Crystal; Space group; Case; Functional; Remark; Volume [Å³ per atom]; measured
Ga₇Te₁₀; No. 155; (0001) biaxial strain, ε = +1%; PET-MAD-S 1.6 (machine-learned potential); -; 33; unstrained Ga7Te10 (R32): volume = 31.10 Å³/atom (diffraction)
ordered Hf₀.₂₅Ti₀.₇₅O₂; No. 21; (100) biaxial strain, ε = -1.5%; GFN1-xTB (tight binding); -; 11; -
ordered In₀.₄Ga₀.₆Sb₀.₂As₀.₈; No. 160; -; DFT (LDA); -; 26; -
strontium zirconate; No. 38; -; DFT-PBEsol; -; 14; SrZrO3 (Pnma): volume = 13.79 Å³/atom (diffraction)
Pb4SSe2Te; Pmm2; at 1.5 GPa; GFN1-xTB (tight binding); -; 27; -
PbCdTe₂; No. 74; -; PET-MAD-S 1.6 (machine-learned potential); -; 32; -
Li₃Fe₄CdO₈; No. 12; -; PBE+U; -; 10; -
BaSrHgAs₂; No. 156; -; DFT-PBEsol; -; 30; -
ordered WS₁.₂₅Te₀.₇₅; No. 8; (100) biaxial strain, ε = -3.6%; MACE-MPA-0+D3(BJ) (machine-learned potential); -; 19; -
GaSn₃; No. 225; external pressure of 6 GPa; CHGNet 0.3.0 (machine-learned potential); -; 23; -
Li₈TiO₆; No. 185; -; rigid-ion Morse (force field); -; 10; -
ordered W₀.₅Mo₀.₅S₂; No. 187; -; GFN1-xTB (tight binding); doubtful: it relaxed to a cell whose proportions differ from the given one's by over 8%; 17; -
ZrWMo₄N₆; No. 156; external pressure of 4 GPa; PET-OMat-S (machine-learned potential); -; 10; -
ordered Sn₀.₅Ge₀.₅O₂; No. 14; (001) biaxial strain, ε = +0.5%; vdW-DF2; -; 12; -
lead nickel tungstate; No. 225; +1% [001] uniaxial strain; DFT-PBEsol; -; 12; -
Co₄InTl; No. 187; external pressure of 2 GPa; DFT (LDA); -; 13; -